Task: estimate the PBEsol result for ordered In$_{0.25}$Ga$_{0.75}$P$_{0.5}$As$_{0.5}$ (P3m1, #156) (remark: doubtful: the gap is so narrow that the bands may be crossed or inverted).
Answer: theoretical smallest direct gap 0.130 eV

Q: What does r2SCAN give for SrNbNO$_2$ (P4mm, #99)?
A: The lowest optical phonon at the zone centre (negative if imaginary) is 139.7 cm⁻¹, the mean electronic relative permittivity is 4.944 and the long-wavelength refractive index (mean over directions) is 2.223.

Q: What does PBEsol give for ordered PbSi$_{0.25}$Ge$_{0.75}$ (P3m1, #156) (remark: without LO-TO splitting)?
A: The highest zone-center phonon is 322 cm⁻¹.

Q: What does PBEsol give for Ba3PbTa2O9 (P-3m1)?
A: The formation energy is -2.78 eV per atom.

Q: What does HSE03 give for Al$_4$NP$_2$Sb (P$\bar{4}$m2, #115)?
A: The volume is 19.0 Å³ per atom.

Q: What does r2SCAN give for YSc2InN4 (P4/mmm) (-1% biaxial strain in the (001) plane)?
A: The theoretical smallest direct gap is 0.883 eV.

Task: estimate the HSE06 result for RbYRuH$_6$ (rubidium yttrium ruthenium hydride) (F$\bar{4}$3m, #216).
Answer: theoretical band gap 3.44 eV

Task: estimate the PBEsol result for Rb$_2$PdCl$_3$Br (Amm2, #38).
Answer: static dielectric constant 5.1

Task: estimate the PBEsol+SOC result for Hf$_4$InPtN$_2$ (hafnium indium platinum nitride) (P$\bar{6}$m2, #187).
Answer: density of states within about 0.2 eV of the Fermi level 0.493 states/eV per atom

Q: What does PET-MAD-S 1.6+D3(BJ) (machine-learned potential) give for Ba$_2$SF$_2$ (P$\bar{3}$m1, #164)?
A: The formation energy is -3.58 eV per atom.

Q: What does r2SCAN give for CsTlBa2Br6 (R3)?
A: The density is 3.986 g/cm³, the mean distance to the nearest neighbour is 3.252 Å, the lattice constant a is 8.567 Å, the lattice constant c is 21.46 Å and the mean distance from the Cs site to its 6 nearest neighbours is 3.677 Å.

Q: What does LDA give for PtIn2 (Fm-3m)?
A: The volume is 21.1 Å³ per atom.
When PtIn2 (Fm-3m) is measured, the volume is 21.48 Å³/atom (diffraction).